{"formula": "inverse spinel NiFe₂O₄", "sg": "Imma, No. 74", "xc": "Boltzmann equation in the hybrid HSE06", "remark": "without scattering by spins", "max/min LTC anisotropy at 300 K (DFT-HSE06 + BTE)": 1.06, "lattice thermal conductivity along the least conductive direction at 300 K (BTE, HSE06) [W m-1 K-1]": 26.49, "average lattice thermal conductivity at 300 K from the Boltzmann transport equation (HSE06) [W m-1 K-1]": 27.45, "average lattice thermal conductivity at 300 K for a grain size of 20 nm (HSE06) [W m-1 K-1]": 5.88, "experiment": "NiFe2O4 (inverse spinel, Fd-3m): thermal conductivity = 3.8 W/(m K) (298 K, approximate value)"}
{"formula": "CuNi₂TeO₆", "sg": "P1, No. 1", "xc": "Boltzmann equation in the hybrid HSE06", "remark": "without scattering by spins", "max/min LTC anisotropy at 300 K (DFT-HSE06 + BTE)": 1.43, "lattice thermal conductivity along the least conductive direction at 300 K (BTE, HSE06) [W m-1 K-1]": 5.99, "directionally averaged HSE06 κ_L at 300 K [W m-1 K-1]": 7.51}
{"formula": "Sc4C3", "sg": "I-43d", "xc": "Boltzmann equation in the hybrid HSE06", "max/min LTC anisotropy at 300 K (DFT-HSE06 + BTE)": 1.00, "lattice thermal conductivity along the least conductive direction at 300 K (BTE, HSE06) [W m-1 K-1]": 11.79, "average frequency-normalised phonon broadening at 300 K at the HSE06 level [%]": 1.0, "average lattice thermal conductivity at 300 K from the Boltzmann transport equation (HSE06) [W m-1 K-1]": 11.79}
{"formula": "MgHgO₂", "sg": "R-3m, No. 166", "xc": "Boltzmann equation in the hybrid HSE06", "max/min LTC anisotropy at 300 K (DFT-HSE06 + BTE)": 1.91, "lattice thermal conductivity along the least conductive direction at 300 K (BTE, HSE06) [W m-1 K-1]": 13.52, "average frequency-normalised phonon broadening at 300 K at the HSE06 level [%]": 2.6, "average lattice thermal conductivity at 300 K from the Boltzmann transport equation (HSE06) [W m-1 K-1]": 17.63}
{"formula": "MgV₂O₅", "sg": "Cmcm, No. 63", "xc": "Boltzmann equation in the hybrid HSE06", "remark": "without scattering by spins", "max/min LTC anisotropy at 300 K (DFT-HSE06 + BTE)": 1.65, "lattice thermal conductivity along the least conductive direction at 300 K (BTE, HSE06) [W m-1 K-1]": 5.19, "directionally averaged HSE06 κ_L at 300 K [W m-1 K-1]": 6.74}
{"formula": "Cu₂NiSiO₅", "sg": "C2/m, No. 12", "xc": "Boltzmann equation in the hybrid HSE06", "remark": "without scattering by spins", "max/min LTC anisotropy at 300 K (DFT-HSE06 + BTE)": 2.38, "lattice thermal conductivity along the least conductive direction at 300 K (BTE, HSE06) [W m-1 K-1]": 3.12, "average lattice thermal conductivity at 300 K from the Boltzmann transport equation (HSE06) [W m-1 K-1]": 4.94, "average lattice thermal conductivity at 300 K for a grain size of 20 nm (HSE06) [W m-1 K-1]": 2}
{"formula": "Mg2ZnS3", "sg": "Cc", "xc": "Boltzmann equation in the hybrid HSE06", "max/min LTC anisotropy at 300 K (DFT-HSE06 + BTE)": 1.20, "HSE06 lattice thermal conductivity along the least conductive direction at 300 K [W m-1 K-1]": 11.6, "average phonon linewidth-to-frequency ratio at 300 K from the Boltzmann transport equation with HSE06 [%]": 0.90, "average lattice thermal conductivity at 300 K from the Boltzmann transport equation (HSE06) [W m-1 K-1]": 12.79}
{"formula": "Hg4SeS3", "sg": "R3m", "xc": "Boltzmann equation in the hybrid HSE06", "remark": "without scattering by electrons; metallic, and in good metals electrons carry most of the heat; the lattice part leaves out scattering by electrons, so may be too high", "max/min LTC anisotropy at 300 K (DFT-HSE06 + BTE)": 1.09, "lattice thermal conductivity along the least conductive direction at 300 K (BTE, HSE06) [W m-1 K-1]": 1.22, "average lattice thermal conductivity at 300 K from the Boltzmann transport equation (HSE06) [W m-1 K-1]": 1.26}
{"formula": "PrAsTe", "sg": "Pnma, No. 62", "xc": "Boltzmann equation in the hybrid HSE06", "remark": "k-mesh untested", "max/min LTC anisotropy at 300 K (DFT-HSE06 + BTE)": 2.01, "lattice thermal conductivity along the least conductive direction at 300 K (BTE, HSE06) [W m-1 K-1]": 3.56, "directionally averaged HSE06 κ_L at 300 K [W m-1 K-1]": 5.09}
{"formula": "CuV₂O₆", "sg": "P-1, No. 2", "xc": "Boltzmann equation in the hybrid HSE06", "remark": "without scattering by spins", "max/min LTC anisotropy at 300 K (DFT-HSE06 + BTE)": 2.48, "lattice thermal conductivity along the least conductive direction at 300 K (BTE, HSE06) [W m-1 K-1]": 2.33, "directionally averaged HSE06 κ_L at 300 K [W m-1 K-1]": 4.12}
{"formula": "Pt₂Te₂Se", "sg": "R-3m, No. 166", "xc": "Boltzmann equation in the hybrid HSE06+D3", "remark": "without scattering by electrons; metallic, and in good metals electrons carry most of the heat; the lattice part leaves out scattering by electrons, so may be too high", "max/min LTC anisotropy at 300 K (DFT-HSE06 + BTE)": 4.88, "lattice thermal conductivity along the least conductive direction at 300 K (BTE, HSE06) [W m-1 K-1]": 2.55, "directionally averaged HSE06 κ_L at 300 K [W m-1 K-1]": 9.2}
{"formula": "Y₂Sc₂Tl₂O", "sg": "I4/mmm, No. 139", "xc": "Boltzmann equation in the hybrid HSE06", "remark": "without scattering by electrons; metallic, and in good metals electrons carry most of the heat; the lattice part leaves out scattering by electrons, so may be too high", "max/min LTC anisotropy at 300 K (DFT-HSE06 + BTE)": 3.53, "lattice thermal conductivity along the least conductive direction at 300 K (BTE, HSE06) [W m-1 K-1]": 2.56, "average lattice thermal conductivity at 300 K from the Boltzmann transport equation (HSE06) [W m-1 K-1]": 6.86, "average lattice thermal conductivity at 300 K for a grain size of 20 nm (HSE06) [W m-1 K-1]": 2.48}
{"formula": "VSO₄", "sg": "Cmcm, No. 63", "xc": "Boltzmann equation in the hybrid HSE06", "remark": "without scattering by spins", "max/min LTC anisotropy at 300 K (DFT-HSE06 + BTE)": 1.41, "lattice thermal conductivity along the least conductive direction at 300 K (BTE, HSE06) [W m-1 K-1]": 10.99, "average lattice thermal conductivity at 300 K from the Boltzmann transport equation (HSE06) [W m-1 K-1]": 12.54, "average lattice thermal conductivity at 300 K for a grain size of 50 nm (HSE06) [W m-1 K-1]": 7.2}
{"formula": "hawleyite (CdS)", "xc": "Boltzmann equation in the hybrid HSE06", "max/min LTC anisotropy at 300 K (DFT-HSE06 + BTE)": 1.00, "lattice thermal conductivity along the least conductive direction at 300 K (BTE, HSE06) [W m-1 K-1]": 18.83, "average frequency-normalised phonon broadening at 300 K at the HSE06 level [%]": 0.7, "average lattice thermal conductivity at 300 K from the Boltzmann transport equation (HSE06) [W m-1 K-1]": 18.83, "experiment": "CdS (P63mc): thermal conductivity = 20 W/(m K) (283 K, handbook value)"}
{"formula": "Y₂Sc₂Hg₂O", "sg": "I4/mmm, No. 139", "xc": "Boltzmann equation in the hybrid HSE06", "remark": "without scattering by electrons; metallic, and in good metals electrons carry most of the heat; the lattice part leaves out scattering by electrons, so may be too high", "max/min LTC anisotropy at 300 K (DFT-HSE06 + BTE)": 2.13, "lattice thermal conductivity along the least conductive direction at 300 K (BTE, HSE06) [W m-1 K-1]": 4.06, "average lattice thermal conductivity at 300 K from the Boltzmann transport equation (HSE06) [W m-1 K-1]": 7.11, "average lattice thermal conductivity at 300 K for a grain size of 20 nm (HSE06) [W m-1 K-1]": 2.58}
{"formula": "Y2AuTe", "sg": "Cmcm", "xc": "Boltzmann equation in the hybrid HSE06", "remark": "without scattering by electrons; metallic, and in good metals electrons carry most of the heat; the lattice part leaves out scattering by electrons, so may be too high", "max/min LTC anisotropy at 300 K (DFT-HSE06 + BTE)": 3.25, "lattice thermal conductivity along the least conductive direction at 300 K (BTE, HSE06) [W m-1 K-1]": 1.79, "directionally averaged HSE06 κ_L at 300 K [W m-1 K-1]": 4}
{"formula": "8H-ZnS", "sg": "P63mc", "xc": "Boltzmann equation in the hybrid HSE06", "max/min LTC anisotropy at 300 K (DFT-HSE06 + BTE)": 1.35, "average frequency-normalised phonon broadening at 300 K at the HSE06 level [%]": 1.9}
{"formula": "Sc₃AlN₂", "sg": "P6₃/mmc, No. 194", "xc": "Boltzmann equation in the hybrid HSE06", "remark": "without scattering by electrons; metallic, and in good metals electrons carry most of the heat; the lattice part leaves out scattering by electrons, so may be too high", "max/min LTC anisotropy at 300 K (DFT-HSE06 + BTE)": 1.71, "lattice thermal conductivity along the least conductive direction at 300 K (BTE, HSE06) [W m-1 K-1]": 7.84, "directionally averaged HSE06 κ_L at 300 K [W m-1 K-1]": 11.56}
{"formula": "ZnMnTi₂O₆", "sg": "R3, No. 146", "xc": "Boltzmann equation in the hybrid HSE06", "remark": "without scattering by spins", "max/min LTC anisotropy at 300 K (DFT-HSE06 + BTE)": 1.28, "HSE06 lattice thermal conductivity along the least conductive direction at 300 K [W m-1 K-1]": 4.42, "average lattice thermal conductivity at 300 K from the Boltzmann transport equation (HSE06) [W m-1 K-1]": 5.24}
{"formula": "rhombohedral FeF₃", "sg": "R-3c, No. 167", "xc": "Boltzmann equation in the hybrid HSE06", "remark": "without scattering by spins", "max/min LTC anisotropy at 300 K (DFT-HSE06 + BTE)": 1.10, "lattice thermal conductivity along the least conductive direction at 300 K (BTE, HSE06) [W m-1 K-1]": 4.78, "average lattice thermal conductivity at 300 K from the Boltzmann transport equation (HSE06) [W m-1 K-1]": 4.94}
{"formula": "BeCdSn₂P₄", "sg": "I-4, No. 82", "xc": "Boltzmann equation in the hybrid HSE06", "max/min LTC anisotropy at 300 K (DFT-HSE06 + BTE)": 1.05, "lattice thermal conductivity along the least conductive direction at 300 K (BTE, HSE06) [W m-1 K-1]": 19.58, "average frequency-normalised phonon broadening at 300 K at the HSE06 level [%]": 0.5, "average lattice thermal conductivity at 300 K from the Boltzmann transport equation (HSE06) [W m-1 K-1]": 20.23}
{"formula": "CaLaCoNbO₆", "sg": "Pc, No. 7", "xc": "Boltzmann equation in the hybrid HSE06", "remark": "without scattering by spins", "max/min LTC anisotropy at 300 K (DFT-HSE06 + BTE)": 1.20, "lattice thermal conductivity along the least conductive direction at 300 K (BTE, HSE06) [W m-1 K-1]": 2.44, "directionally averaged HSE06 κ_L at 300 K [W m-1 K-1]": 2.75}
{"formula": "Sm₂Te₃", "sg": "Pnma, No. 62", "xc": "Boltzmann equation in the hybrid HSE06", "remark": "k-mesh untested", "max/min LTC anisotropy at 300 K (DFT-HSE06 + BTE)": 1.64, "HSE06 lattice thermal conductivity along the least conductive direction at 300 K [W m-1 K-1]": 1.35, "average lattice thermal conductivity at 300 K from the Boltzmann transport equation (HSE06) [W m-1 K-1]": 1.70}
{"formula": "CaNiGe₂O₆", "sg": "C2/c, No. 15", "xc": "Boltzmann equation in the hybrid HSE06", "remark": "without scattering by spins", "max/min LTC anisotropy at 300 K (DFT-HSE06 + BTE)": 1.70, "lattice thermal conductivity along the least conductive direction at 300 K (BTE, HSE06) [W m-1 K-1]": 3.80, "directionally averaged HSE06 κ_L at 300 K [W m-1 K-1]": 4.9}
{"formula": "Ga₂BiP", "sg": "I-42d, No. 122", "xc": "Boltzmann equation in the hybrid HSE06", "remark": "k-mesh untested", "max/min LTC anisotropy at 300 K (DFT-HSE06 + BTE)": 1.23, "lattice thermal conductivity along the least conductive direction at 300 K (BTE, HSE06) [W m-1 K-1]": 10.52, "average lattice thermal conductivity at 300 K from the Boltzmann transport equation (HSE06) [W m-1 K-1]": 12.17, "average lattice thermal conductivity at 300 K for a grain size of 20 nm (HSE06) [W m-1 K-1]": 2.06}
{"formula": "Cd₄OS₃", "sg": "P-43m, No. 215", "xc": "Boltzmann equation in the hybrid HSE06", "max/min LTC anisotropy at 300 K (DFT-HSE06 + BTE)": 1.00, "lattice thermal conductivity along the least conductive direction at 300 K (BTE, HSE06) [W m-1 K-1]": 8.14, "average frequency-normalised phonon broadening at 300 K at the HSE06 level [%]": 1.1, "average lattice thermal conductivity at 300 K from the Boltzmann transport equation (HSE06) [W m-1 K-1]": 8.14}
{"formula": "YSc₂N₃", "sg": "P-3m1, No. 164", "xc": "Boltzmann equation in the hybrid HSE06", "max/min LTC anisotropy at 300 K (DFT-HSE06 + BTE)": 1.11, "lattice thermal conductivity along the least conductive direction at 300 K (BTE, HSE06) [W m-1 K-1]": 15.06, "average frequency-normalised phonon broadening at 300 K at the HSE06 level [%]": 1.7, "average lattice thermal conductivity at 300 K from the Boltzmann transport equation (HSE06) [W m-1 K-1]": 16.20}
{"formula": "CrVMoO₇", "sg": "P-1, No. 2", "xc": "Boltzmann equation in the hybrid HSE06", "remark": "without scattering by spins", "max/min LTC anisotropy at 300 K (DFT-HSE06 + BTE)": 1.52, "lattice thermal conductivity along the least conductive direction at 300 K (BTE, HSE06) [W m-1 K-1]": 2.92, "average lattice thermal conductivity at 300 K from the Boltzmann transport equation (HSE06) [W m-1 K-1]": 3.55}
{"formula": "CaNiSi2O6", "sg": "C2/c", "xc": "Boltzmann equation in the hybrid HSE06", "remark": "without scattering by spins", "max/min LTC anisotropy at 300 K (DFT-HSE06 + BTE)": 1.83, "HSE06 lattice thermal conductivity along the least conductive direction at 300 K [W m-1 K-1]": 5.36, "average lattice thermal conductivity at 300 K from the Boltzmann transport equation (HSE06) [W m-1 K-1]": 7.03}
{"formula": "YMoO₃", "sg": "Pnma, No. 62", "xc": "Boltzmann equation in the hybrid HSE06", "remark": "without scattering by spins", "max/min LTC anisotropy at 300 K (DFT-HSE06 + BTE)": 1.50, "HSE06 lattice thermal conductivity along the least conductive direction at 300 K [W m-1 K-1]": 2.08, "average lattice thermal conductivity at 300 K from the Boltzmann transport equation (HSE06) [W m-1 K-1]": 2.46}
{"formula": "double perovskite Ba₂MnMoO₆", "sg": "Fm-3m, No. 225", "xc": "Boltzmann equation in the hybrid HSE06", "remark": "without scattering by spins", "max/min LTC anisotropy at 300 K (DFT-HSE06 + BTE)": 1.00, "lattice thermal conductivity along the least conductive direction at 300 K (BTE, HSE06) [W m-1 K-1]": 3.22, "average lattice thermal conductivity at 300 K from the Boltzmann transport equation (HSE06) [W m-1 K-1]": 3.22}
{"formula": "GaCrSbO₆", "sg": "P4₂nm, No. 102", "xc": "Boltzmann equation in the hybrid HSE06", "remark": "without scattering by spins", "max/min LTC anisotropy at 300 K (DFT-HSE06 + BTE)": 1.04, "lattice thermal conductivity along the least conductive direction at 300 K (BTE, HSE06) [W m-1 K-1]": 14.61, "directionally averaged HSE06 κ_L at 300 K [W m-1 K-1]": 14.79}